HISS run on orthorhombic Fe2Zn2OSe3 (C222, orthorhombic) finished: average volume per atom = 19.9 Å³ per atom
DFT (r2SCAN) run on orthorhombic PdNiGe2 (Pmc2_1, orthorhombic) finished: average volume per atom = 14.7 Å³ per atom
AM05 run on SrZn2Pd3 (P6/mmm) finished: average volume per atom = 17.8 Å³ per atom
hybrid DFT (HSE06) run on rhombohedral Hf2Mn3Fe (R-3m, rhombohedral), +1% uniaxial strain along [0001] (remark: doubtful) finished: average volume per atom = 17.4 Å³ per atom
mBEEF run on tetragonal GaAl2P3 (I-4m2, tetragonal) finished: average volume per atom = 20.4 Å³ per atom
DFT (r2SCAN) run on HfO2 (Pa-3) finished: average volume per atom = 11.4 Å³ per atom; vs lab value: HfO2 (P21/c): volume = 11.53 Å³/atom (diffraction)
rVV10 run on tetragonal Ta3Se2 (I4/mmm, tetragonal) finished: average volume per atom = 20.2 Å³ per atom
BEEF-vdW run on ZnSe (zinc(II) selenide) finished: average volume per atom = 24.1 Å³ per atom; vs lab value: volume = 22.76 Å³/atom (diffraction)
DFT (LDA) run on monoclinic La6Sb3Se2S (C2/m, monoclinic) finished: average volume per atom = 29.7 Å³ per atom
revPBE0+SOC run on rhombohedral Pb3Sn2S3Se2 (R3m, rhombohedral), at 0.5 GPa finished: average volume per atom = 27.6 Å³ per atom
AM05 run on trigonal TiCo2P2 (P-3m1, trigonal) finished: average volume per atom = 12.6 Å³ per atom
hybrid DFT (HSE06) run on tetragonal Cu2GaZn3 (P-4m2, tetragonal) finished: average volume per atom = 16.1 Å³ per atom